Computed values

crystal & space group & system & functional & theoretical band gap [eV] & expt. \\
\hline
dimolybdenum boride & P-31m & - & DFT-PBEsol & 0.0 & Mo2B (I4/mcm): band gap = 0 eV (a metal, no gap) \\
Nb2Mo3 & C2/m & - & SCAN & 0.0 & - \\
Pd7Sn3 & C2/m & +3% biaxial strain in the (001) plane & hybrid DFT (HSE06) & 0.0 & - \\
NbV10W & C2/m & ordered C2/m structure & DFT (r2SCAN) & 0.0 & - \\